DFT results

With r2SCAN+rVV10, we obtain for the CuPtO2 (110) surface (Pmna) a γ_surf of 1.79 J/m^2. With strained cells' levels (r2SCAN, without spin-orbit coupling), we obtain for Ag2MgSiTe4 (I-42m) (temperature: 600, bands: hse06, carriers: electrons, doping: 19) an electron deformation potential of 4.1 eV. With r2SCAN+U, we obtain for Sr3Fe2O5Cl2 (I4/mmm) a formation energy per atom of -2.56 eV atom⁻¹. Calculations on Hf3BSe2 (P6_3/mmc) with r2SCAN+rVV10 yield a formation energy per atom of -1.28 eV atom⁻¹. With the Boltzmann equation for a metal (r2SCAN, scaled by Ziman's formula, with PBEsol's spin-orbit correction), we obtain for Sc3Sb2Te (Immm) a phonon-limited resistivity at 77 K from the Ziman formula (r2SCAN, including any spin-orbit correction) of 2.94 μΩ cm. Calculations on ScHf2Ir2PtSnBiTe (Cm) with r2SCAN meta-GGA yield a crystallographic density Dx of 12.33 g cm⁻³, an energy relative to competing phases of 61 meV per atom and a cohesive energy Ec of 5.89 eV atom⁻¹. With r2SCAN meta-GGA, we obtain for Hf3B2N2 (R-3m) a net magnetization of 0.00 Bohr magnetons per atom. With linear response in r2SCAN, we obtain for MgCoB4 (Cmmm) (spin-orbit: if heavy) a λe-ph of 0.20. Calculations on Li5Mg5Ga2 (C2/m) with r2SCAN meta-GGA yield a formation energy per atom of -0.14 eV atom⁻¹. Calculations on Cs4Sn2Br3Cl9 (Amm2) with r2SCAN meta-GGA yield a net magnetization of 0.00 Bohr magnetons per atom. Calculations on La2ZnPtO6 (P2_1/c) (temperature: 300) with Boltzmann equation in PET-MAD, on a structure that the potential relaxed and DFT didn't yield a MLIP-BTE ⟨κ_lat⟩ at 300 K of 3.68 W/mK, a lattice contribution to the thermal conductivity at 300 K, maximum over all directions (Boltzmann transport, machine-learnt potential) of 4.24 W/mK, a LTC in the most thermally resistive direction at 300 K from the phonon Boltzmann equation with MLIP force constants of 3.34 W/mK, a lattice thermal conductivity anisotropy ratio κ_max/κ_min at 300 K (BTE, machine-learned potential) of 1.27, a Tr(κL)/3 of the isotope-pure crystal at 300 K from the phonon Boltzmann equation with an ML interatomic potential of 3.69 W/mK and a phonon ⟨Γ/ω⟩ at 300 K (MLIP, BTE) of 3.06 %. Calculations on CsRbAl6Ge2Sb4 (C2/c) with r2SCAN meta-GGA yield a Λ50 at 300 K (phonon BTE, r2SCAN) of 28.7 nm and a four-phonon (4ph) share of scattering among the phonons responsible for heat transport at 300 K from the Peierls–Boltzmann equation in r2SCAN of 9.0 %. Calculations on PbHfO3 (R3c) with HSE06 hybrid DFT yield a calculated direct band gap of 4.02 eV. Measurements on PbHfO3 (perovskite, Pbam) find a band gap of 3.4 eV (optical measurement). With r2SCAN meta-GGA, we obtain for Sr2AgInP2H2 (Pmna) a calculated direct band gap of 1.57 eV. With r2SCAN+rVV10, we obtain for NaC3 (P-3m1) a bulk modulus of 76 GPa. Calculations on MnGeO4 (P2/c) with Boltzmann equation in r2SCAN (remark: without scattering by spins) yield a ratio of maximum to minimum directional lattice thermal conductivity at 300 K from the Boltzmann transport equation with the r2SCAN functional of 1.21, a lattice thermal conductivity along the least conductive direction at 300 K (BTE, r2SCAN) of 27.55 W/mK, an isotropic average of the lattice thermal conductivity tensor at 300 K (Boltzmann transport, r2SCAN meta-GGA) of 29.53 W/mK and an average lattice thermal conductivity at 300 K for a grain size of 20 nm (r2SCAN) of 8 W/mK.